Computed values

We ran MGGAC on BaTl2As2 [R-3m] and found that its calculated band-gap energy is 0.00 eV.

We ran HSEsol on MoPt5 [Cmmm] and found that its calculated band-gap energy is 0.00 eV.

We ran rMS-RPBEl on BaCaZn [I4mm] and found that its calculated band-gap energy is 0.00 eV.

We ran HSE12s on CuCd2GaS4 [I-4] and found that its calculated band-gap energy is 2.08 eV.

We ran GLLB-SC on zinc-blende boron monoarsenide and found that its calculated band-gap energy is 1.73 eV. When BAs (F-43m) is measured, the band gap is 1.82 eV (zincblende).

When Ba2Sr2P2O [I4/mmm] is calculated with mBEEF, the calculated band-gap energy is 1.24 eV.

When PtPdIn [C2/m] is calculated with optB86b-vdW, the calculated band-gap energy is 0.00 eV.

When MgTe (magnesium telluride) [R-3m] is calculated with MVS, the calculated band-gap energy is 2.89 eV. Experimentally, MgTe (F-43m) has a band gap of 3.6 eV.